Computed values

Li2TiO3 (space group Cmmm) | TM | cell volume per atom 9.2 Å3/atom [observed: Li2TiO3 (C2/c): volume = 8.86 Å³/atom (diffraction)]
MgBeZn4Te6 (space group P3m1) | PET-OMat-S (machine-learned potential) | formation enthalpy -0.50 eV/atom
RbZnP (space group P63/mmc) | PET-OMat-S (machine-learned potential) | cell volume per atom 27.0 Å3/atom
MgRh2NiC (space group P4/mmm) | HISS | calculated band gap 0.00 eV
MgGa4O7 (space group C2/c) | DFT-PBEsol | incompressibility 119 GPa
ordered CsTa0.5Nb0.5O3 (space group Amm2) | hybrid DFT (HSE06) | calculated smallest valence-to-conduction band gap at the same k-point 5.069 eV
Rb4HCl3 (space group Cmmm), under 6 GPa pressure | TASK | calculated smallest valence-to-conduction band gap at the same k-point 6.326 eV
ScCd2BiO6 (space group R3) | DFT (LDA) | CBM effective mass 0.24 mₑ
seifertite (silica) (space group Pbcn) | HSE06+BSE | n at 589 nm including e–h interaction 1.795 [observed: SiO2 (quartz): refractive index = 1.544 (at 589 nm, single tabulated index)]
ZnIn4N4S (space group R3m), ε_biax = +2% in the (0001) plane, all other strains zero | DFT (r2SCAN) | mean distance to the closest neighbouring atom 2.168 Å | shortest N–neighbor distance in the first coordination shell 1.964 Å | distance from N to its farthest first-shell neighbor 2.210 Å
stannite Cu2HgSnS4, under uniaxial strain of +1% in the [110] direction | DFT-PBEsol | energy relative to the unstrained structure 0.478 meV per atom | tension-positive uniaxial stress 0.742 GPa
SrCaPt2Ga (space group Imm2) | r2SCAN+SOC | cell volume per atom 22.4 Å3/atom
SnCdS2 (space group P3m1), in the SnHgS2 lattice | mTASK (remark: doubtful) | ⟨vF⟩ 3.455 10⁵ m/s
CsK2InCl6 (space group R3), -1% biaxial strain in the (0001) plane | DFT (r2SCAN) | softest optical mode frequency at q = 0 (negative if unstable) 37.86 1/cm | average ε∞ 2.406 | n_avg (long-wavelength limit, mean over directions) 1.551 | ne − no -0.002
GaS (space group Pnnm) | DFT (LDA) | cell volume per atom 19.1 Å3/atom [observed: GaS (P63/mmc): volume = 21.57 Å³/atom (diffraction)]
Mn2Pd3Cu (space group P4/mmm) | PBEsol+SOC | magnetic moment 0.00 μ_B/atom
Al3PAs2 (space group P3m1) | DFT (r2SCAN) | formation enthalpy -0.66 eV/atom
MgCa4O5 (space group I4/m) | N12 | cell volume per atom 12.6 Å3/atom
monoclinic HfO2 (space group P21/c), at 6 GPa | DFT-PBEsol | elastic-constant Debye temperature TD 478.1 K [observed: HfO2 (P21/c) at ambient pressure: Debye temperature = 484 K (polycrystal, from elastic constants, from sonic-resonance elastic moduli)]
V4SnN2O (space group P-6m2) | r2SCAN+rVV10 (remark: doubtful: it includes the strain energy of another functional's geometry) | formation enthalpy -1.17 eV/atom
GeTiO4 (space group Pmmm), in the GeSiO4 lattice | DFT (r2SCAN) | mean distance to the closest neighbouring atom 1.820 Å | average Ti-site bond length (6 nearest neighbors) 1.852 Å
Ni2CuIn4 (space group I4/mmm) | hybrid DFT (HSE06) (remark: without LO-TO splitting) | ω_max(Γ) 207 1/cm
Na2AgP (space group Cmcm) | rev-vdW-DF2 | calculated band gap 0.70 eV
CsKIn2Pb2 (space group P4mm), +2.25% shear strain between [100] and [001] | r2SCAN+rVV10 (remark: doubtful) | electronic DOS in a window of about ±0.2 eV centered on the Fermi energy 0.175 states/eV per atom